Computed values

Sn on the Ge site in Cs2GeClBr5 (I4mm, no. 107) (1 in every 4 substituted) was studied in DFT (r2SCAN), where its calculated widest gap near the Fermi level equals 2.586 eV and its calculated gap between filled and empty levels equals 1.416 eV. Cs2Sr2AsSb (P4mm) was studied in DD-RSH-CAM, where its calculated widest gap near the Fermi level equals 2.189 eV and its calculated gap between filled and empty levels equals 2.189 eV. Se substituting for Br in CsO3Br (R3m) (1 in 9) was studied in TM, where its calculated widest gap near the Fermi level equals 3.314 eV and its calculated gap between filled and empty levels equals 1.025 eV. Sb on the As site in CuAl3As2Se2 (P-4m2, no. 115) (1 in every 8 substituted) was studied in M06-HF, where its calculated widest gap near the Fermi level equals 6.387 eV and its calculated gap between filled and empty levels equals 6.387 eV. Within DFT (r2SCAN), a neutral K vacancy in KMg2Cd2As3 (R-3m) (32-atom cell) is found to have a calculated widest gap near the Fermi level of 0.705 eV and a calculated gap between filled and empty levels of 0.000 eV. A neutral O-site vacancy (site 2 of 3) in GeSi4O10 (F222, no. 22) (30-atom simulation cell) was studied in hybrid DFT (HSE06), where its calculated widest gap near the Fermi level equals 6.299 eV and its calculated gap between filled and empty levels equals 6.299 eV. Si2CN4 (Aea2, no. 41) was studied in MS-B86bl, where its calculated widest gap near the Fermi level equals 4.865 eV and its calculated gap between filled and empty levels equals 4.865 eV. Within hybrid DFT (HSE06), Pt on the Ga site in rock-salt GaN (1 in every 27 substituted) is found to have a calculated widest gap near the Fermi level of 1.834 eV and a calculated gap between filled and empty levels of 0.000 eV. Measurements on undoped GaN (phase not stated) find a band gap of 3.4 eV (direct, approximate). Within DD-r2SCANH, Ni substituting for Al in chalcopyrite AgAlS2 (I-42d) (1 in 10) (remark: doubtful) is found to have a calculated widest gap near the Fermi level of 1.779 eV. As measured, undoped AgAlS2 (I-42d) has a band gap of 3.19 eV (single crystal, 300 K, thermoreflectance). Within hybrid DFT (HSE06), Bi on the S site (site 2 of 2) in 4H-ZnS (1 in every 16 substituted) (remark: doubtful) is found to have a calculated widest gap near the Fermi level of 1.332 eV, a net spin moment of the cell of 0.000 μB and a largest spin moment on one atom of 0.000 μB. Experiment gives undoped ZnS (4H, P63mc) a band gap of 3.85 eV. Within hybrid DFT (HSE06), thortveitite-type In2Ge2O7 (C2/m) is found to have a calculated widest gap near the Fermi level of 3.887 eV and a calculated gap between filled and empty levels of 3.887 eV. In experiments on In2Ge2O7 (C2/m), the band gap is 4.43 eV. Within r2SCAN+rVV10, Sn on the Zn site in ZnO (F-43m, no. 216) (1 in every 16 substituted) is found to have a calculated widest gap near the Fermi level of 1.148 eV and a calculated gap between filled and empty levels of 1.148 eV. In experiments on undoped ZnO (zinc blende, F-43m), the band gap is 3.27 eV. A neutral H interstitial defect in SnPtS4 (P-3m1, no. 164) (36-atom simulation cell) was studied in r2SCAN+D3(BJ), where its calculated widest gap near the Fermi level equals 0.835 eV and its calculated gap between filled and empty levels equals 0.000 eV. A neutral Se-site vacancy (site 1 of 3) in Tl2SiSe3 (P-1, no. 2) (36-atom simulation cell) was studied in HISS, where its calculated widest gap near the Fermi level equals 2.271 eV and its calculated gap between filled and empty levels equals 2.271 eV. In the lab, undoped Tl2SiSe3 (phase not stated) shows a band gap of 2.1 eV. Within DFT (r2SCAN), Bi on the Sb site in Cs2SnSb2 (C2/c, no. 15) (1 in every 12 substituted) is found to have a calculated widest gap near the Fermi level of 0.863 eV and a calculated gap between filled and empty levels of 0.863 eV. Within r2SCAN+rVV10, delafossite ScCuO2 (R-3m, no. 166) is found to have a calculated widest gap near the Fermi level of 2.439 eV and a calculated gap between filled and empty levels of 2.439 eV. Measurements on it find an optical gap of 3.88 eV (3-layer polytype, powder, UV-vis absorption spectra).